Simulation summary

Task: estimate the DFT-HSE06 result for Y$_8$Si$_5$C (I$\bar{4}$, No. 82) (ε$_{biax}$ = +1.2% in the (001) plane).
Answer: volume 23.7 Å³ per atom

Task: estimate the DFT-r2SCAN result for InAl2P2As (I-4m2) (-3% biaxial strain in the (110) plane).
Answer: volume 22.2 Å³ per atom

Task: estimate the DFT-PBEsol result for PtAu (Pmma, No. 51).
Answer: volume 16.0 Å³ per atom

Q: What does rVV10 give for vacancy-ordered double perovskite Cs2ZrBr6 (Fm-3m)?
A: The volume is 34.9 Å³ per atom.

Q: What does SCAN+rVV10 give for Y$_2$SbO$_2$ (I4/mmm, No. 139)?
A: The volume is 19.4 Å³ per atom.

Task: estimate the Stillinger-Weber (force field) result for zinc-blende cadmium sulfide (ε$_{biax}$ = +0.5% in the (110) plane).
Answer: volume 25.0 Å³ per atom
In experiments on unstrained CdS (F-43m), the volume is 24.81 Å³/atom (diffraction).

Task: estimate the BEEF-vdW result for YNi$_2$Si$_2$ (I4/mmm, No. 139).
Answer: volume 15.1 Å³ per atom
Measurements on it find a volume of 14.97 Å³/atom (diffraction).

Q: What does PET-MAD-S 1.6 (machine-learned potential) give for strontium iodide (SrI$_2$) (P$\bar{6}$2m, No. 189)?
A: The volume is 38.2 Å³ per atom.
When SrI2 (Pbca) is measured, the volume is 41.45 Å³/atom (diffraction).

Task: estimate the PET-MAD-S 1.6 (machine-learned potential) result for ScBS$_3$ (R$\bar{3}$c, No. 167).
Answer: volume 19.3 Å³ per atom

Q: What does DFT-PBEsol give for Hg$_5$ZnS$_5$Te (Cm, No. 8)?
A: The volume is 25.8 Å³ per atom.

Task: estimate the DFT-r2SCAN result for Zn6Se5O (P31m).
Answer: volume 20.5 Å³ per atom

Q: What does MACE-MPA-0 (machine-learned potential) give for AlBiO2 (C2/m)?
A: The volume is 14.1 Å³ per atom.

Q: What does DFT-r2SCAN give for In$_2$SiS (R$\bar{3}$m, No. 166)?
A: The volume is 21.8 Å³ per atom.

Task: estimate the DFT (LDA) result for ZrSi2C3 (Imm2).
Answer: volume 11.7 Å³ per atom

Q: What does PET-OMat-S (machine-learned potential) give for CaSn2Te3 (P-3m1)?
A: The volume is 33.2 Å³ per atom.

Task: estimate the DFT-PBEsol result for LuScB$_2$O$_6$ (R$\bar{3}$, No. 148).
Answer: volume 10.5 Å³ per atom

Q: What does DFT-r2SCAN give for PtSe (R3m, No. 160) (ε$_{biax}$ = +1% in the (0001) plane)?
A: The volume is 19.4 Å³ per atom.

Q: What does PET-OMAD-S (machine-learned potential) give for Si2GeSn (Cm) (-0.5% uniaxial strain along [010])?
A: The volume is 24.8 Å³ per atom.

Q: What does DFT-HSE06 give for B2 NiMn?
A: The volume is 13.0 Å³ per atom.
Experimentally, it has a volume of 13.23 Å³/atom (diffraction).

Task: estimate the rev-vdW-DF2 result for TaTiW$_8$ (P$\bar{1}$, No. 2).
Answer: volume 16.0 Å³ per atom

Task: estimate the DFT-r2SCAN result for Cr3MnSn2 (P4mm).
Answer: volume 14.0 Å³ per atom

Task: estimate the DFT-r2SCAN result for CaMgS$_2$ (Cmcm, No. 63).
Answer: volume 22.3 Å³ per atom

Task: estimate the HSE06+D3(BJ) result for Sc$_3$VO$_4$Br$_4$ (Fmm2, No. 42) (under 3 GPa).
Answer: volume 17.9 Å³ per atom

Q: What does MACE-MPA-0 (machine-learned potential) give for LiNaNb$_2$O$_6$ (Pmm2, No. 25)?
A: The volume is 13.4 Å³ per atom.

Q: What does DFT-PBEsol give for Sc2Pt4ZnCd (Cmmm) (remark: doubtful: it relaxed to a cell whose proportions differ from the given one's by over 8%)?
A: The volume is 16.0 Å³ per atom.

Q: What does r2SCAN+SOC give for La$_3$Y$_2$LuSe$_3$S$_3$ (Cm, No. 8)?
A: The volume is 24.3 Å³ per atom.

Q: What does DFT-PBEsol give for cubic MgTi$_2$O$_4$ (ε$_{biax}$ = +3% in the (110) plane)?
A: The volume is 11.0 Å³ per atom.

Q: What does PET-OMat-S (machine-learned potential) give for La$_3$Y$_3$Mg$_2$InAl$_3$ (Imm2, No. 44)?
A: The volume is 27.1 Å³ per atom.

Q: What does DFT (LDA) give for Sn$_2$Bi$_2$STe$_4$ (P$\bar{3}$m1, No. 164)?
A: The volume is 30.2 Å³ per atom.

Q: What does DFT-PBEsol give for MgScCuPt (P4mm, No. 99)?
A: The volume is 16.3 Å³ per atom.

Task: estimate the BEEF-vdW result for W$_2$Mo$_2$GeSi$_7$ (P4mm, No. 99).
Answer: volume 13.8 Å³ per atom

Task: estimate the MACE-MPA-0 (machine-learned potential) result for CdMg$_4$STe$_4$ (Imm2, No. 44).
Answer: volume 32.5 Å³ per atom